Crystal; Symmetry; Case; observed; Method; Remark; ΔEf [eV/atom]
Cl1 Mo1 Na3 O4; P4/nmm; -; -; optB88-vdW; -; -2.24
B2 YCu; -; -; formation enthalpy = -39 kJ/mol, or -0.2 eV/atom; LAK; -; -0.19
NaCl-type SmTe; -; 4f states included as valence states; -; PBE+U; -; -1.72
Br5 Rb1 Sn2; I4/mcm; -; -; LAK; -; -1.16
Al1 Ni1 Y1; P-62m; -; -; r²SCAN; -; -0.59
Mo2 S3; P2_1/m; -; formation enthalpy = -407 kJ/mol (298 K); PET-OMat (a learned potential that was trained on PBE), at its own relaxed structure and not DFT's; -; -0.70
anti-CdI2-type Ta2C; -; -; formation enthalpy = -197.5 kJ/mol (298 K); RPBE; -; -0.60
Pd1 Zr1; Cmcm; -; Pd1 Zr1 (Cm): formation enthalpy = -122.6 kJ/mol (high-temperature mixing calorimetry at 1400 K); BEEF-vdW; -; -0.60
Cs1 I3 Sn1; Pnma; -; -; PBE+D3; it relaxed far from the starting structure; -0.96
D024 HfPd3; P63/mmc; -; formation enthalpy = -354 kJ/mol, or -0.9172 eV/atom (powder, direct synthesis calorimetry); r2SCANh; -; -0.95
chalcopyrite CuGaSe2; -; -; formation enthalpy = -316.6 kJ/mol; BLYP; -; -0.51
MnP-type PdGe; Pnma; -; -; revPBE+D3; -; -0.50